{"compound": "Sn2GeSe6", "space_group": "P-31m", "method": "HSE06@PBE", "calculated band-gap energy [eV]": 0.71}
{"compound": "Al2InP3", "space_group": "P3m1", "system": "Cd_In, under -2.4% of biaxial strain in the (0001) plane ({111} on the underlying cubic axes), 1 in 4", "method": "PBEsol", "remark": "doubtful", "ΔE_sub [eV]": 0.71}
{"compound": "KNi2Se2", "space_group": "I4/mmm", "system": "(101) surface, 7.4 Å film", "method": "r2SCAN", "DOS within ~0.2 eV of E_F [states/eV per atom]": 0.943}
{"compound": "AlAuSe2", "space_group": "Pmn21", "system": "2D sheet, 4 layers", "method": "PBE+D3(BJ)", "mean nearest-neighbor separation [Å]": 2.449, "vertical height h between the lowest and highest atoms [Å]": 19.66, "average layer spacing d_avg [Å]": 5.427}
{"compound": "Mo2W2TaC5", "space_group": "P3m1", "system": "Mn_W (site 1 of 2), 16.7% Mn", "method": "r2SCAN+SOC", "DOS within ~0.4 eV of E_F [states/eV per atom]": 0.259}
{"compound": "spinel Ni2GeO4", "system": "H_i⁰, 28-atom cell", "method": "WC", "calculated maximum bandgap in the neighbourhood of the Fermi energy [eV]": 0.434, "calculated energy separation between the highest filled and lowest empty states [eV]": 0.000}
{"compound": "Mo2SSe3", "space_group": "P3m1", "system": "P substituting for S, 1 in 4", "method": "LDA", "remark": "doubtful: it includes the strain energy of another functional's geometry", "ΔE_sub [eV]": 1.58}
{"compound": "TaNaO3", "space_group": "R-3c", "method": "SevenNet-0 (machine-learned potential)", "atomic volume [A^3/atom]": 12.2, "experiment": "TaNaO3 (Pnma): volume 12.54 Å³/atom (diffraction)"}
{"compound": "Bi4Sb2Te9", "space_group": "Cm", "method": "PET-MAD-S 1.6+D3(BJ) (machine-learned potential)", "formation energy from the elements [eV per atom]": -0.24}
{"compound": "β-Ga2O3", "space_group": "C2/m", "system": "(100) surface, 12.1 Å film", "method": "rSCAN", "ionization energy [eV]": 7.49}
{"compound": "AlN", "space_group": "F-43m", "system": "C substituting for N, 1 in 27", "method": "PBEsol", "total spin magnetic moment of the cell [Bohr magnetons]": 1, "maximum atom-resolved spin moment [Bohr magnetons]": 0.328}
{"compound": "ordered Zr0.5Ti0.5Ge", "space_group": "Amm2", "system": "(010) surface, 7.7 Å film", "method": "PBEsol", "DOS within ~0.2 eV of E_F [states/eV per atom]": 0.792}